{"formula": "PbS2", "sg": "Ibam", "case": "at a (100) biaxial strain of +1%", "xc": "DFT-PBEsol", "lattice constant a [angstrom]": 5.995, "lattice constant b [angstrom]": 6.131, "c-axis lattice parameter [angstrom]": 7.536}
{"formula": "In", "sg": "Fm-3m", "xc": "DFT-PBEsol", "lattice constant a [angstrom]": 4.658, "crystal density [g/cm^3]": 7.545, "mean nearest-neighbor separation [angstrom]": 3.294, "minimum interatomic distance [angstrom]": 3.294, "measured": "In (distorted ccp, I4/mmm): density 7.31 g/cm³"}
{"formula": "normal spinel Zn2SnO4", "xc": "DFT-PBE", "lattice constant a [angstrom]": 8.756, "crystal density [g/cm^3]": 6.203, "mean nearest-neighbor separation [angstrom]": 2.038, "average distance between Zn and its 6 nearest neighbours [angstrom]": 2.130, "measured": "a = 8.627 Å (cubic), density 6.393 g/cm³ (spinel, X-ray density)"}
{"formula": "Cu", "sg": "Fm-3m", "case": "Ag substituting for Cu, 3.7% Ag", "xc": "DFT-PBE", "lattice constant a [angstrom]": 3.664, "⟨d⟩ from the doped site to its 12 NNs [angstrom]": 2.633, "ΔV_atom/V_atom [%]": 1.686}
{"formula": "Mg2GeSiN4", "sg": "Pc", "case": "point defect S_N (site 1 of 4), 6.25% S doping", "xc": "DFT-r2SCAN", "lattice constant a [angstrom]": 5.152, "lattice constant b [angstrom]": 6.610, "c-axis lattice parameter [angstrom]": 5.540, "⟨d⟩ from the doped site to its 2 NNs [angstrom]": 2.206, "ΔV_atom/V_atom [%]": 5.819}
{"formula": "ScCuSi", "case": "(10-10) film, about 11 Å thick (on the ordered crystal's own axes)", "xc": "DFT-PBEsol", "lattice constant a [angstrom]": 3.910, "lattice constant b [angstrom]": 6.328, "mean nearest-neighbor separation [angstrom]": 2.531, "vertical height h between the lowest and highest atoms [angstrom]": 9.991}
{"formula": "InAlPAs", "sg": "Pmm2", "case": "-1.5% biaxial strain in the (001) plane, {001} in the parent tetragonal cell", "xc": "DFT-PBE", "lattice constant a [angstrom]": 4.044, "lattice constant b [angstrom]": 4.072, "c-axis lattice parameter [angstrom]": 5.931}
{"formula": "MoN", "sg": "P63/mmc", "xc": "DFT-r2SCAN", "lattice constant a [angstrom]": 2.849, "c-axis lattice parameter [angstrom]": 11.41}
{"formula": "In2GaAl2P5", "sg": "R3m", "xc": "DFT-PBEsol", "lattice constant a [angstrom]": 3.976, "c-axis lattice parameter [angstrom]": 48.82, "crystal density [g/cm^3]": 3.787, "mean nearest-neighbor separation [angstrom]": 2.394, "minimum interatomic distance [angstrom]": 2.348}
{"formula": "HfC", "sg": "P63mc", "case": "point defect B_C (site 2 of 2), 1 of 16 replaced", "xc": "DFT-PBE", "lattice constant a [angstrom]": 3.821, "c-axis lattice parameter [angstrom]": 9.596, "⟨d⟩ from the doped site to its 4 NNs [angstrom]": 2.284, "ΔV_atom/V_atom [%]": -3.869}
{"formula": "InGa3Se2S2", "sg": "P3m1", "case": "point defect Sn_Ga (next to 1 Ga and 3 Se), 1 of 12 replaced", "xc": "PBE+D3(BJ)", "lattice constant a [angstrom]": 3.777, "c-axis lattice parameter [angstrom]": 15.77, "⟨d⟩ from the doped site to its 4 NNs [angstrom]": 2.641, "ΔV_atom/V_atom [%]": 1.233}
{"formula": "Mn3Sn", "sg": "P63/mmc", "xc": "DFT-PBE", "lattice constant a [angstrom]": 5.447, "c-axis lattice parameter [angstrom]": 4.313, "crystal density [g/cm^3]": 8.498, "mean nearest-neighbor separation [angstrom]": 2.529, "minimum interatomic distance [angstrom]": 2.463, "measured": "a = 5.67, c = 4.53 Å (diffraction)"}
{"formula": "C14 SrMg2", "sg": "P63/mmc", "xc": "DFT-PBEsol", "lattice constant a [angstrom]": 6.416, "c-axis lattice parameter [angstrom]": 10.25, "crystal density [g/cm^3]": 2.477, "mean nearest-neighbor separation [angstrom]": 3.336, "average distance between Sr and its 16 nearest neighbours [angstrom]": 3.775, "measured": "a = 6.439, c = 10.494 Å (MgZn2 type (C14))"}
{"formula": "zircon-type ZrSiO4", "xc": "DFT-PBE", "lattice constant a [angstrom]": 6.677, "c-axis lattice parameter [angstrom]": 6.030, "measured": "a = 6.59, c = 5.99 Å (zircon)"}
{"formula": "tetragonal perovskite PbTiO3", "xc": "DFT-PBE", "lattice constant a [angstrom]": 3.840, "c-axis lattice parameter [angstrom]": 4.774, "measured": "a = 3.899, c = 4.15 Å (298 K, diffraction)"}
{"formula": "MgZn2Te3", "sg": "P3m1", "case": "point defect P_Te (next to 1 Mg and 3 Zn), 16.7% P doping", "xc": "DFT-r2SCAN", "lattice constant a [angstrom]": 4.296, "c-axis lattice parameter [angstrom]": 10.65, "⟨d⟩ from the doped site to its 4 NNs [angstrom]": 2.504, "ΔV_atom/V_atom [%]": -6.067}
{"formula": "Zr3Si3N8", "sg": "R3", "case": "point defect O_N (next to 3 Si), 1 of 16 replaced", "xc": "DFT-PBEsol", "lattice constant a [angstrom]": 9.250, "c-axis lattice parameter [angstrom]": 6.719, "⟨d⟩ from the doped site to its 3 NNs [angstrom]": 1.894, "ΔV_atom/V_atom [%]": 1.680}
{"formula": "Mg3Ag2Te4", "sg": "P-43m", "xc": "DFT-PBEsol", "lattice constant a [angstrom]": 6.479}
{"formula": "Mg2Pb4S5Se", "sg": "P3m1", "case": "point defect Au_Pb (site 2 of 4), 1 of 12 replaced", "xc": "DFT-r2SCAN", "lattice constant a [angstrom]": 3.980, "c-axis lattice parameter [angstrom]": 20.68, "⟨d⟩ from the doped site to its 6 NNs [angstrom]": 2.950, "ΔV_atom/V_atom [%]": -1.275}
{"formula": "ZnCdIn4S8", "sg": "I-4m2", "case": "point defect Sn_In, 1 of 8 replaced", "xc": "DFT-PBEsol", "lattice constant a [angstrom]": 7.603, "c-axis lattice parameter [angstrom]": 10.75, "⟨d⟩ from the doped site to its 6 NNs [angstrom]": 2.655, "ΔV_atom/V_atom [%]": 0.728}
{"formula": "ZrSnSe4", "sg": "C2/m", "xc": "PBE+D3(BJ)", "lattice constant a [angstrom]": 13.59, "lattice constant b [angstrom]": 3.769, "c-axis lattice parameter [angstrom]": 6.693, "crystal density [g/cm^3]": 5.775, "mean nearest-neighbor separation [angstrom]": 2.700, "angle between the a and c axes of the conventional cell [degrees]": 118.1}
{"formula": "RhCuAl2", "sg": "Pmm2", "case": "point defect Ag_Cu (site 1 of 3), 1 of 6 replaced", "xc": "DFT-r2SCAN", "lattice constant a [angstrom]": 2.984, "lattice constant b [angstrom]": 6.019, "c-axis lattice parameter [angstrom]": 8.906, "⟨d⟩ from the doped site to its 8 NNs [angstrom]": 2.660, "ΔV_atom/V_atom [%]": 1.928}
{"formula": "Bi2Sb2SeTe5", "case": "point defect Ge_Sb in a sheet, 1 of 4 replaced", "xc": "DFT-PBEsol", "lattice constant a [angstrom]": 4.206, "lattice constant b [angstrom]": 7.296, "vertical height h between the lowest and highest atoms [angstrom]": 7.483, "⟨d⟩ from the doped site to its 6 NNs [angstrom]": 2.915, "relative change in area per atom [%]": -1.513}
{"formula": "Ga4P2AsSb", "sg": "R3m", "case": "point defect Te_As, 1 of 4 replaced", "xc": "DFT-PBEsol", "lattice constant a [angstrom]": 4.046, "⟨d⟩ from the doped site to its 4 NNs [angstrom]": 2.683, "ΔV_atom/V_atom [%]": 2.609}